compound & space group & case & experiment & theory & remark & result \\
\hline
ε-indium(II) selenide & - & shear strain of +2.25% between the [1$\bar{1}$00] and [0001] directions & unstrained InSe (P-6m2): band gap 1.31 eV (4 K, near-band-edge photoluminescence peak) & r2SCAN & - & computed smallest valence-to-conduction band gap at the same k-point 0.866 eV \\
GdSnC & P4/nmm, #129 & lattice parameters set to GdSnO values & - & r2SCAN & doubtful & DOS spin polarization near E$_F$ 11.85 % \\
Cd2Al2Se5 & P-3m1 & - & - & PBEsol+D3(BJ) & - & lowest optical phonon frequency at Γ (imaginary shown as negative) 31.30 cm⁻¹ \\
YMoN$_3$ & Ama2, #40 & - & - & PET-MAD-S 1.6 (machine-learned potential) & - & lowest optical phonon frequency at Γ (imaginary shown as negative) 81.42 cm⁻¹; average κ$_L$ at room temperature 5.482 W/(m·K); isotropic average of the lattice thermal conductivity tensor at room temperature in the absence of isotopic disorder 5.511 W/(m·K) \\
NbCoNiAl & F-43m & +2% uniaxial strain along [111] & - & SevenNet-l3i5 (machine-learned potential) & without LO-TO splitting & highest phonon wavenumber at q = 0 (without LO–TO splitting) 261 cm⁻¹ \\
ordered Mg$_{0.5}$Hg$_{0.5}$S & R3m, #160 & - & - & PBEsol & doubtful & average ε$_∞$ 6.918; κ$_L$ perpendicular to c at room temperature 4.495 W/(m·K); static refractive index n(0) averaged over directions 2.630 \\
BaAl$_2$Cd$_2$ & I4/mmm, #139 & - & - & LDA & - & formation energy -0.26 eV atom⁻¹ \\
Cr$_7$Ir & I4/mmm, #139 & - & - & PBEsol & doubtful & mean density of states in a window of roughly ±0.2 eV centred on E$_F$ 1.050 states/eV per atom; DOS spin polarization near E$_F$ 24.01 %; maximum spin magnetic moment on a single atom 0.596 μ_B \\